DFT results

KIn3As2Te2 (P-4m2) by PBEsol -> formation energy -0.36 eV atom⁻¹
CoNiS2 (P-4m2, #115), +1.5% uniaxial strain along [100] by r2SCAN+rVV10 -> magnetic moment per atom 0.00 μ_B/atom
NiAs-type titanium monosulfide, -3.6% uniaxial strain along [1-100], other dimensions held by HSE06 -> calculated band gap 0.00 eV
Al3Rh2W (P4/mmm, #123) by r²SCAN -> volumetric mass density 9.399 g/cm3, average nearest-neighbor distance 2.590 angstrom, unit-cell edge length a 2.932 angstrom, c-axis lattice parameter 9.673 angstrom, average distance from the W site to its 12 nearest neighbors 2.821 angstrom
Cd3HgSe3Te (P3m1, #156) by PBEsol -> formation energy -0.44 eV atom⁻¹
AuKRbAs (P21/m, #11) by r²SCAN (remark: without LO-TO splitting) -> highest-frequency Γ mode without LO–TO splitting 207 cm-1
BiGd2O2 (I4/mmm, #139), +2% biaxial strain in the (001) plane, other dimensions held by CHGNet 0.3.0 (machine-learned potential) (remark: without LO-TO splitting) -> highest-frequency Γ mode without LO–TO splitting 409 cm-1
WMo2Al (Ama2) by WC (remark: doubtful: it includes the strain energy of another functional's geometry) -> formation energy -0.19 eV atom⁻¹
beta-lutetium borate by PBEsol -> C44 69.25 GPa, νH 0.314, vL (polycrystal) 5.937 km s⁻¹, transverse sound velocity vt of the polycrystalline aggregate 3.092 km s⁻¹, θD^el 459.9 K
AuRu (P4/nmm, #129) by r²SCAN -> average volume per atom 15.6 A^3/atom
ZrSe2I2 (C2/m, #12), +1% biaxial strain in the (001) plane by r2SCAN+D3(BJ)-ATM -> elastic strain energy 1.389 meV atom⁻¹, average in-plane normal stress (+ tensile, − compressive) 0.663 GPa
Zn4S2SeTe (I-4, #82) by r²SCAN -> CBM effective mass 0.16 mₑ
Pb4GeCSn2 (R3m) by HSE06 -> formation energy 0.64 eV atom⁻¹
HfTi3CN3 (I4mm, #107) by r²SCAN -> electrical resistivity at 300 K 20.5 uOhm cm
Sr2SiS4 (P21/m) by HSE06 -> calculated band gap 3.95 eV; vs measured: band gap 4.35 eV (monoclinic P21/m, powder, diffuse reflectance)
MoNb4 (I4/m, #87), +1% biaxial strain in the (001) plane, other dimensions held by PET-OMAD-S (machine-learned potential) -> elastic strain energy 3.926 meV atom⁻¹, average in-plane normal stress (+ tensile, − compressive) 3.615 GPa